Calculated properties

With r2SCAN+D3(BJ)-ATM, we obtain for AgSbS2 (space group Pnma) a calculated min. direct gap of 1.561 eV. In the lab, AgSbS2 (miargyrite, monoclinic, Cc) shows a band gap of 1.72 eV (powder, diffuse reflectance spectroscopy).